Mg3Hg3Se2S4 (space group Cm), on the lattice of Cd3Hg3Se2S4 / PBEsol (remark: without LO-TO splitting) / highest phonon wavenumber at q = 0 (without LO–TO splitting) 321 cm-1
MgAgF3 (space group R-3) / PBEsol / min. optical phonon freq. at Γ (imag. as negative) 66.83 cm-1 / one-third of the trace of the high-frequency dielectric tensor 2.637 / long-wavelength index of refraction (isotropic average) 1.624 / birefringence n_∥ − n_⊥ relative to the optic axis -0.004
ordered MgSb1.5As0.5 (space group No. 5) / PBEsol / effective mass of electrons 0.21 m_0
Pt4S2Se5Te (space group No. 156), biaxially strained by +1.5% in the (0001) plane / rVV10 / min. optical phonon freq. at Γ (imag. as negative) 24.27 cm-1
BaBiO2I (space group No. 107), +4.5% shear, axes [100] and [001] / M08-HX / calculated energy gap 5.56 eV
La4C4SO3 (space group No. 8) / PBEsol (remark: doubtful) / direction-averaged hole mass m_h (harmonic mean) 1.728 m_0
Zn8SnGe3O16 (space group No. 8) / r²SCAN+D3(BJ) / calculated energy gap 1.42 eV
Ti-Ru-Rh-Al compound TiRu2RhAl2 (space group No. 65) / PET-OMAD-S (machine-learned potential) / cell volume per atom 13.5 Å3/atom
NaNiCl3 (space group R-3) / HSE06 / magnetization M 0.40 μ_B/atom
Mo-Al-Pt compound Mo4AlPt3 (space group No. 38) / HSE06 / cell volume per atom 15.0 Å3/atom
chalcopyrite MgSiP2 / r2SCAN / length of lattice vector a 5.713 Å / unit-cell parameter c 10.18 Å / D_calc 2.285 g/cm^3 / mean distance to the closest neighbouring atom 2.323 Å [expt.: a = 5.72, c = 10.11 Å, density = 2.3 g/cm³ (chalcopyrite, 298 K, X-ray)]
Hf-Zr-Pt-Zn compound HfZr2Pt3Zn3 (space group No. 38) / PET-OMat-S (machine-learned potential) / formation energy from the elements -0.84 eV/atom